Simulation summary

Compound  Symmetry  Case  Method  Result  experimental value
AsNpTe  P4/nmm  +2% uniaxial strain along [001]  GGA-PBEsol  lattice constant a 4.031 Å; lattice constant c 8.868 Å; density 10.13 g/cm³; mean distance to the nearest neighbour 2.964 Å; shortest distance from As to its first shell of neighbours 2.850 Å; longest distance from As to its first shell of neighbours 2.987 Å  unstrained AsNpTe (ZrSiS type, P4/nmm): a = 4.23, c = 8.982 Å
AlAuSc  P-62c  -  SG4  density of states within about 0.4 eV of the Fermi level 0.451 states/eV per atom  -
As₃H₄MnNS₆  R3  +0.75% biaxial strain in the (0001) plane  PET-OMat-S (machine-learned potential)  volume 18.8 Å³ per atom  unstrained As3H4MnNS6 (R3): volume 17.63 Å³/atom (93 K, diffraction)
orthorhombic O₃SnSr  Pnma  +5.4% shear strain between [001] and [010]  G0W0+BSE  refractive index at 589 nm with excitons 2.019  -